DFT results

With HSE03, we obtain for c-boron nitride a computed Eg (direct) of 10.32 eV. In the lab, BN (hexagonal (layered), P63/mmc) shows a smallest direct gap of 6.42 eV (film, 300 K, photocurrent excitation spectroscopy). With LAK, we obtain for Re2La3O10 in C2/m, No. 12 ((001) biaxial strain, ε = -1.5%) a maximum site-projected spin moment of 0.351 μB. With PW91, we obtain for Ti2N2O in Cmc21, No. 36 a conduction-band effective mass of 0.94 m0. With PET-OMat-S (machine-learned potential), we obtain for Mn4Mg3O7 in Immm, No. 71 ((100) biaxial strain, ε = -3.6%) a volume per atom of 10 Å³ per atom. With DFT (PBE), we obtain for a nanosheet of zirconium disulfide (biaxially strained in plane by -1%) an average nearest-neighbor distance of 2.563 Å, a distance between the outermost atomic planes of 2.931 Å, a smallest first-neighbour distance of zirconium of 2.563 Å and a first-shell Zr bond distance (max.) of 2.563 Å. Calculations on 6H-zinc sulfide (initially P63mc, polymorph 2) with DFT (PBEsol) yield a B0 of 100 GPa. In experiments on ZnS (zincblende, F-43m), the bulk modulus is 75 GPa. With DFT (PBEsol), we obtain for ZnMn3Te4 in P-43m, No. 215 a magnetic moment per atom of 1.9 μB/atom. With PW91, we obtain for Ba2La2MnO6 in I4/mmm (-1.5% uniaxial strain along [110], other dimensions held) (remark: doubtful) a DOS near EF (about ±0.4 eV) of 0.196 states/eV per atom and a spin polarization P close to the Fermi level of -29.74 %. Calculations on NbP in P63/mmc with RPBE yield a DOS near EF (about ±0.2 eV) of 0.718 states/eV per atom. With DFT (r2SCAN), we obtain for Zn3MgO4 in Cc, No. 9 ((001) biaxial strain, ε = -2%) a conduction-band effective mass of 0.25 m0. Calculations on Al5W in P6322, No. 182 with PET-MAD-S 1.6 (machine-learned potential) yield a volume per atom of 15 Å³ per atom. With DFT (PBEsol), we obtain for Sn2GePb in P3m1 (-1% uniaxial strain along [0001]) a DOS near EF (about ±0.2 eV) of 0.196 states/eV per atom, a ⟨vF⟩ of 3.937 10⁵ m/s and a uniaxial tensile stress (negative in compression) of -0.712 GPa. With DFT (r2SCAN), we obtain for Co2Ni2VSi3 in Pm a computed band gap of 0.0 eV. Calculations on Al3P2As in P3m1, No. 156 (uniaxial strain ∥ [0001]: -1.5%) with SevenNet-0 (machine-learned potential) yield a volume per atom of 21 Å³ per atom. With DFT (LDA), we obtain for zinc-blende InSb in F-43m (remark: doubtful) a Hill shear modulus of 21.19 GPa, a Hill Young's modulus EH of 55.12 GPa, a single-crystal elastic constant C11 of 65.36 GPa, a single-crystal elastic constant C12 of 36.45 GPa, a single-crystal elastic constant C44 of 27.38 GPa and a Poisson's ratio (Hill) of 0.301. When it is measured, the shear modulus is 24.2 GPa (zincblende, isotropic polycrystal average), the Young's modulus is 61.9 GPa (zincblende, isotropic polycrystal average), the C11 is 66.69 GPa (single crystal, 300 K), the C12 is 37.88 GPa (single crystal, 0 K, ultrasonic pulses), the C44 is 30.71 GPa (single crystal, 300 K) and the Poisson's ratio is 0.298 (isotropic average of measured elastic constants). Calculations on PdNi2TaTi2Ge3 in Amm2, No. 38 ((001) biaxial strain, ε = -1.5%) with DFT (PBEsol) yield a unit cell dimension a of 3.653 Å, a cell length b of 10.57 Å, a c of 6.515 Å, a density ρ of 9.484 g/cm³, an average nearest-neighbor distance of 2.437 Å and a smallest first-neighbour distance of tantalum of 2.593 Å. With DFT (PBEsol), we obtain for ZrHfGe2O8 in Amm2, No. 38 a computed Eg (direct) of 1.099 eV. With revPBE, we obtain for Cu2O in Pn-3m a lowest Γ-point phonon frequency excluding acoustic modes (imaginary reported as negative) of 87.60 cm⁻¹. With DFT (LDA), we obtain for Mg2AsI in R3m, No. 160 a B0 of 27 GPa. Calculations on NiSi2 in I4/mcm with PET-OMat-S (machine-learned potential) yield a volume per atom of 13 Å³ per atom. In experiments on NiSi2 (Fm-3m), the volume is 13.17 Å³/atom (diffraction). Calculations on a nanosheet of zirconium diselenide with DFT (r2SCAN) yield a computed band gap of 0.7 eV. Calculations on rhodochrosite (manganese carbonate) in R-3c, No. 167 with DFT (PBEsol) yield a maximum site-projected spin moment of 4.504 μB. In experiments on MnCO3 (R-3c), the ordered moment is 5 μB (calcite, for Mn). With rev-vdW-DF2, we obtain for WMoTe4 in C2/m (-0.75% uniaxial strain along [010]) (remark: doubtful) a conduction-band effective mass of 0.46 m0. Calculations on ZrGeSi2O8 in P2/m, No. 10 with rigid-ion Morse (force field) yield a volume per atom of 10 Å³ per atom. Calculations on Ge2InScTe5 in P3m1, No. 156 with DFT (PBE) (remark: doubtful: it includes the strain energy of another functional's geometry) yield a ΔEf of -0.4 eV per atom. With MACE-MPA-0 (machine-learned potential), we obtain for CoMnSc12Te4 in P-62m, No. 189 ((0001) biaxial strain, ε = +1.5%) a volume per atom of 22 Å³ per atom. With PET-OMat-S (machine-learned potential), we obtain for In5BP6 in Cm a Hill shear modulus of 37.71 GPa and a Hill Young's modulus EH of 95.16 GPa. Calculations on PtTiTe4 in P2/m, No. 10 with DFT (LDA) (remark: doubtful: it includes the strain energy of another functional's geometry) yield a ΔEf of -0.5 eV per atom. Calculations on AlGaAg2S4 in Fmm2, No. 42 with DFT (PBEsol) yield a computed band gap of 0.8 eV. Calculations on ZrTaGe2 in Pmm2 (at 10 GPa) with DFT (LDA) yield a computed band gap of 0.0 eV. Calculations on In2RbCsBrCl5 in Imm2, No. 44 with PET-OMat-S+D3(BJ) (machine-learned potential) yield a ΔEf of -1.7 eV per atom. With PBEsol+D3, we obtain for cubic cesium thallium trichloride in Fm-3m, No. 225 a computed Eg (direct) of 1.138 eV.